{"formula": "tetragonal Mg₄Zr₃", "sg": "I4/mmm", "xc": "DFT (r2SCAN)", "formation enthalpy [eV/atom]": -0.01}
{"formula": "Cu2MgIn2S5", "sg": "Cm", "xc": "hybrid DFT (HSE06)", "calculated Eg^dir [eV]": 1.26, "bandgap calculated with spin–orbit coupling (SOC) [eV]": 1.25}
{"formula": "orthorhombic Ca₅Sb₂Te₂", "sg": "Cmce", "xc": "DFT (r2SCAN)", "lattice contribution to the thermal conductivity along a at 300 K (Boltzmann transport, r2SCAN functional) [W/(m·K)]": 1.00, "b-axis κl at T = 300 K obtained by solving the BTE with the r²SCAN functional [W/(m·K)]": 0.83, "c-axis lattice thermal conductivity at 300 K from the Boltzmann transport equation with r2SCAN [W/(m·K)]": 0.98, "thermal-conductivity-weighted median phonon mean free path at 300 K from r2SCAN BTE calculations [nm]": 13.4, "mean κ_lat at 300 K with no phonon–isotope scattering (r2SCAN phonon BTE) [W/(m·K)]": 0.94, "four-phonon scattering rate of heat-carrying phonons normalized to their total rate at 300 K (Boltzmann equation, r2SCAN functional) [%]": 11.4}
{"formula": "tetragonal HfTiN₂", "sg": "P4/mmm", "xc": "r²SCAN+DMFT at 600 K with no U on the anions", "∫σ_DMFT(ω)dω/∫σ_band(ω)dω for ħω below 0.5 eV [%]": 89, "T_vis of a 10 nm metal film from DMFT [%]": 67, "solar absorptance αs of a planar surface (DMFT) [%]": 24.3, "absorption coefficient at a wavelength of 5000 nm from dynamical mean-field theory [per μm]": 73.6, "5000 nm optical reflectivity within DMFT [%]": 97, "band gap in the paramagnetic state (DMFT optics) [eV]": 0.0}
{"formula": "tetragonal Cu₂AlBS₄", "sg": "I-4", "xc": "the Bethe-Salpeter equation for an X-ray absorption spectrum (on r²SCAN's bands)", "X-ray absorption cross section at the first maximum of the sulfur K edge from the Bethe–Salpeter equation [Mb]": 0.22}
{"formula": "rhombohedral Tl₂O₃", "sg": "R-3c", "xc": "hybrid DFT (HSE06)", "formation enthalpy [eV/atom]": -0.56, "measured": "Tl2O3 (Ia-3): formation enthalpy = -390 kJ/mol, or -0.809 eV/atom (298 K, Kubaschewski thermochemical tables)"}
{"formula": "tetragonal ZrV₂H₄", "sg": "I4₁/a", "xc": "DFT (r2SCAN)", "remark": "the magnetic order is undecided", "net magnetic moment μ [μ_B/atom]": 0.00}
{"formula": "monoclinic Sc₃AsTe₃", "sg": "P2₁/m", "case": "(001) surface", "xc": "r²SCAN+rVV10", "surface energy [J m⁻²]": 0.39}
{"formula": "ScIn3S6", "sg": "I41/amd", "xc": "hybrid DFT (HSE06)", "calculated Eg^dir [eV]": 1.90}
{"formula": "ThB2C", "sg": "R-3m", "xc": "DFT (r2SCAN)", "formation enthalpy [eV/atom]": -0.59}
{"formula": "rhombohedral NaInO₂", "sg": "R-3m", "xc": "Boltzmann equation in r²SCAN", "Wigner coherence term as a fraction of the total lattice thermal conductivity at 300 K (r2SCAN, Boltzmann transport) [%]": 1.76, "ratio of maximum to minimum directional lattice thermal conductivity at 300 K from the Boltzmann transport equation with the r2SCAN functional": 2.63, "300 K lattice thermal conductivity (LTC) in the lowest-κ direction from r2SCAN Boltzmann transport calculations [W/(m·K)]": 5.37, "mean phonon Γ/ω at 300 K (r2SCAN BTE) [%]": 2.36, "direction-averaged lattice contribution to the thermal conductivity at 300 K from Boltzmann transport theory at the r2SCAN level [W/(m·K)]": 11.20}
{"formula": "tetragonal NdAg₈Zn₄", "sg": "I4/mmm", "case": "(310) surface", "xc": "DFT (r2SCAN)", "surface energy [J m⁻²]": 1.09}